Q: What does r2SCAN give for orthorhombic RbAuO2 (space group Cmcm)?
A: The theoretical electronic band gap is 1.87 eV.

Q: What does r2SCAN give for monoclinic Cu4AgIn (space group C2/m) (on the lattice of Au4AgIn)?
A: The theoretical electronic band gap is 0.00 eV.

Q: What does vdW-DF3-opt2 give for Ca2AuO2Br (space group R-3m) (-4.5% biaxial strain in the (0001) plane, other dimensions held)?
A: The theoretical electronic band gap is 2.86 eV.

Task: estimate the r2SCAN result for luzonite-type In0.25Ga0.75N.
Answer: theoretical electronic band gap 1.34 eV
In experiments on In0.25Ga0.75N (alloy, P63mc), the band gap is 2.55 eV (film, 105 nm, 295 K, optical transmission).

Task: estimate the optB88-vdW result for orthorhombic Ta2PdSi2 (space group Immm).
Answer: theoretical electronic band gap 0.00 eV

Task: estimate the HSE06 result for tetragonal Ti4WPd3 (space group P4/mmm).
Answer: theoretical electronic band gap 0.00 eV

Task: estimate the HSE06+D3(BJ) result for trigonal Hf3SSe4Te (space group P3m1) (-1% uniaxial strain along [11-20]).
Answer: theoretical electronic band gap 0.00 eV

Q: What does HISS give for trigonal Ti3NbGa2N2 (space group P3m1)?
A: The theoretical electronic band gap is 0.00 eV.